DFT results

Crystal & Symmetry & System & measured & Theory & Remark & Result \\
\hline
Ni1 Si2 Tc1 & P2$_{1}$ & - & - & r2SCAN & - & density 7.15 g/cm³; energy above competing phases 81 meV/atom; cohesive energy 5.53 eV/atom; states at Fermi level 0.63 per eV per atom \\
Re3 W1 Zr2 & P6$_{3}$/mmc & - & - & PBEsol & - & formation energy -0.29 eV/atom \\
P4 Sb2 Zn3 & P2$_{1}$/c & NSP calculation & - & r²SCAN+rVV10 & - & formation energy -0.20 eV/atom \\
Pd2CoIn & I4/mmm & (112) surface & - & PBEsol & - & surface energy 1.52 J/m2 \\
Li2 Mn1 O8 Sn3 & R$\bar{3}$m & (01$\bar{1}$5) face & - & r²SCAN+U & - & surface energy 1.08 J/m2 \\
B4 Os4 Th1 & P4$_{2}$/n & - & - & r2SCAN & - & magnetic moment 0.00 μB/atom \\
BaB4O7 & Pmn21 & - & - & diffusion Monte Carlo on cohesion (with LDA's fixed nodes, against r²SCAN) & - & correction by diffusion Monte Carlo to the cohesive energy -0.08 eV per atom \\
Ag1 B2 Fe2 Ni3 O10 & Pbam & - & - & r²SCAN+U & - & volume 9.8 Å³/atom \\
Fe1 Ni2 O6 Sb1 & R3 & - & - & r²SCAN+U & - & shear modulus 87 GPa; Young's modulus 227 GPa \\
As1 Co1 O4 & I4$_{1}$md & - & - & r²SCAN+U & - & formation energy -1.30 eV/atom \\
Ru3 Te5 & Cm & - & - & r²SCAN+rVV10 & - & magnetic moment 0.00 μB/atom \\
HfVO3 & Pnma & - & - & r²SCAN+U & the magnetic order is undecided & largest atomic moment 2.25 μB; magnetisation 0.60 T; lead of parallel spins over the best other order -0.1 meV per magnetic atom \\
Cu3 Ni3 Te1 & P6$_{3}$/mmc & - & - & r2SCAN & - & volume 12.9 Å³/atom \\
Hf3 N5 Ti1 & P$\bar{1}$ & - & - & r2SCAN & - & density 9.96 g/cm³; energy above competing phases 88 meV/atom; cohesive energy 7.10 eV/atom; states at Fermi level 0.24 per eV per atom \\
B2 Ge1 Se5 & I4$_{1}$/a & - & - & r²SCAN+rVV10 & - & volume 27.0 Å³/atom \\
Be1 Ni1 W1 & Pnma & (013) face, NSP calculation & - & r2SCAN & - & work function 4.79 eV \\
Hf3 Mo1 N6 & R3 & - & - & r2SCAN & - & formation energy -1.33 eV/atom \\
B1 Ga1 Mn1 & Pnma & - & - & r2SCAN & - & largest atomic moment 2.35 μB; magnetisation 0.00 T; size of the spin polarisation at Fermi level 0.00 %; lead of parallel spins over the best other order -68 meV per magnetic atom \\
Bi1 Mn2 Sb1 & P4mm & - & - & r2SCAN & - & bulk modulus 18 GPa \\
Mn2 Ni3 Si3 & Pbam & - & - & r2SCAN & - & magnetic moment 0.00 μB/atom \\
Ni1 Si9 & R$\bar{3}$m & - & - & r2SCAN & - & formation energy -0.08 eV/atom \\
As1 Cd1 Na1 & P6$_{3}$mc & - & As1 Cd1 Na1 (Pnma): volume 22.71 Å³/atom (diffraction) & r2SCAN & - & volume 22.1 Å³/atom \\
lithium iron fluorosulphate (LiFe(SO$_{4}$)F) & P2$_{1}$/c & - & - & r²SCAN+U & - & shear modulus 23 GPa; Young's modulus 61 GPa \\
ordered Sn$_{0.5}$Ge$_{0.5}$O$_{2}$ & Pbcn & - & - & r²SCAN+rVV10 & - & volume 10.5 Å³/atom \\